Simulation summary

Calculations on orthorhombic ordered Ta1.5Nb1.5W [Imm2] (at 12 GPa) with SCAN yield a theoretical band gap of 0.0 eV.
Calculations on hexagonal CrS (chromium sulfide) [P6_3/mmc] with MS-PBEl (remark: not the ground state) yield a volume of 17 Å³/atom. In the lab, it shows a volume of 14.81 Å³/atom (diffraction).
Calculations on tetragonal Ir-Pt-Ni-Al compound IrPtNi3Al5 [P4mm] with DFT (PBEsol) yield a volume of 13 Å³/atom.
With r2SCAN meta-GGA, we obtain for monoclinic Zr2N2O [C2/m] (+1% biaxial strain in the (100) plane) an energy relative to the unstrained cell of 2.652 meV/atom and a mean in-plane stress, positive in tension of 3.485 GPa.
With r2SCAN meta-GGA, we obtain for monoclinic V2Bi5O12 (vanadium bismuth oxide) [C2/m] (spins ferromagnetic) a hole mass (harmonic mean over directions) of 1.360 m_e and a largest spin moment on one atom of 0.541 μB.
Calculations on tetragonal BiNbO4 (bismuth niobium oxide) [I4_1/amd] with PET-MAD-S 1.6 (machine-learned potential) yield a lowest optical phonon at the zone centre (negative if imaginary) of 25.23 cm⁻¹.
Calculations on orthorhombic Mo-Pd compound MoPd5 [Cmmm] with DFT (PBEsol) yield a volume of 15 Å³/atom.
Calculations on triclinic Tl3ZnAsSe4 [P1] (+0.5% biaxial strain in the (001) plane) with CHGNet 0.3.0 (machine-learned potential) (remark: doubtful: it relaxed to a cell whose proportions differ from the given one's by over 8%) yield an energy relative to the unstrained cell of -0.001 meV/atom and a mean in-plane stress, positive in tension of 0.052 GPa.
With r2SCAN meta-GGA, we obtain for triclinic Zn2Ge2AsP2Sb [P1] a density of 4.937 g/cm³, a mean distance to the nearest neighbour of 2.395 Å, a lattice constant a of 5.669 Å, a lattice constant b of 5.686 Å, a lattice constant c of 6.836 Å and a mean distance from the Ge site to its 4 nearest neighbours of 2.444 Å.
With DFT (PBEsol), we obtain for tetragonal HfO2 (+1.6% uniaxial strain along [110]) (remark: doubtful) a hole mass (harmonic mean over directions) of 1.545 m_e.
With SevenNet-0 (machine-learned potential), we obtain for monoclinic Mg2CrTaN4 (magnesium chromium tantalum nitride) [P2/m] a formation energy of -0.9 eV/atom.
With DFT (PBEsol), we obtain for tetragonal Cs2MgSnSe4 (cesium magnesium tin selenide) [I-42m] a mean electron effective mass of 0.29 m_e.
With DFT (PBEsol), we obtain for tetragonal RbLiMgSe2 (rubidium lithium magnesium selenide) [I-4m2] (remark: without LO-TO splitting) a highest zone-center phonon frequency of 371 cm-1.
Calculations on orthorhombic LaMnRuP2 (lanthanum manganese ruthenium phosphide) [F222] with HSE06 hybrid DFT yield a density of states within about 0.4 eV of the Fermi level of 0.414 states/eV per atom.
Calculations on monoclinic C26H12Br4FeO2S12 [C2/c] with r2SCAN meta-GGA yield a density of states within about 0.4 eV of the Fermi level of 0.091 states/eV per atom, a spin polarisation near the Fermi level of -26.39 % and a largest spin moment on one atom of 3.843 μB.
Calculations on monoclinic C5H8NO3PSe [P2_1/c] with DD-RSH-CAM yield a theoretical band gap of 5.2 eV.
Calculations on trigonal CsLiZrF6 (cesium lithium zirconium fluoride) [P312] with vdW-DF-cx yield a theoretical smallest direct gap of 6.994 eV.
With PET-OMAD-S (machine-learned potential), we obtain for Hg2SnSiAs4 [Aem2] a volume of 26 Å³/atom.
With PET-OMat-S (machine-learned potential), we obtain for tetragonal Fe6TlGe (iron thallium germanide) [P4/mmm] (remark: without LO-TO splitting) a highest zone-center phonon frequency of 256 cm-1.
Calculations on cubic Ca6Ga2O (calcium gallium oxide) [Fm-3m] with HSE06 hybrid DFT yield a density of states within about 0.2 eV of the Fermi level of 0.888 states/eV per atom, an elastic constant C11 of 12.36 GPa, an elastic constant C12 of 48.59 GPa and an elastic constant C44 of 36.75 GPa.
With DFT-LDA, we obtain for tetragonal Fe-Co-In compound FeCoIn [I4mm] a net magnetic moment of 1.2 μB/atom.
With r2SCAN meta-GGA, we obtain for cubic Ir-Co compound Ir7Co [Fm-3m] a net magnetic moment of 0.4 μB/atom.
With SevenNet-l3i5 (machine-learned potential), we obtain for monoclinic KLiZnO2 (potassium lithium zinc oxide) [C2/m] (+2.4% uniaxial strain along [001]) a volume of 14 Å³/atom.
With SevenNet-0 (machine-learned potential), we obtain for Hg3Sn3Se4Te2 [C2/m] a formation energy of -0.2 eV/atom.